formula & space group & system & functional & calculated band-gap energy [eV] & lab value \\
\hline
ordered Sn0.5Si0.5O2 & C2 & +3% biaxial strain in (100), no Poisson relaxation & HSE06@PBE & 4.0 & - \\
NaAgCl2 & P4/mmm & +0.8% biaxial strain in the (110) plane & GW (G0W0 from PBE) & 2.9 & - \\
MoSeTe & P-3m1 & (0001) in-plane biaxial strain of +2.4% & PBE0@PBE & 1.5 & - \\
AlCu & P-6m2 & uniaxial [1-100] strain of +2% & r²SCAN & 0.0 & unstrained AlCu (body-centered orthorhombic): band gap = 0 eV (metallic, no gap) \\
Na5SbF2 & P4/mmm & at p = 12 GPa & GGA-PBE & 0.0 & - \\
ordered Cd0.5Hg0.5Br2 & P-4m2 & +2% biaxial strain in (001), no Poisson relaxation & HSE & 2.7 & - \\
tetragonal BaFe2As2 & - & uniaxial [001] strain of -0.8% & GGA-PBE & 0.0 & unstrained BaFe2As2 (phase not stated): band gap = 0 eV (a metal, no gap) \\
BiCl3 & P-31m & - & HSE06@PBE & 3.9 & - \\
TiO2 & P6222 & - & HSEsol & 5.0 & TiO2 (TiO2(B)): band gap = 3.0 eV (n-type) \\
alpha-Si3N4 & P31c & - & HSE06@PBE & 6.1 & optical gap = 5.6 eV (powder, diffuse reflectance edge) \\
Pb4SSe2Te & Pmm2 & (001) in-plane biaxial strain of -4.5% & HSEsol & 1.0 & - \\
Be2Zn2SeSTe2 & P3m1 & - & GGA-PBEsol & 1.0 & - \\
NiFe & R-3m & - & r²SCAN+rVV10 & 0.0 & - \\
Zn3Al2S6 & R3 & - & HSE06@PBE & 3.7 & - \\
B1 PbS & - & - & GW (G0W0 from LDA) & 0.9 & band gap = 0.41 eV (powder, diffuse reflectance) \\
Ba2TiOF6 & Cc & - & GGA-PBEsol & 4.0 & - \\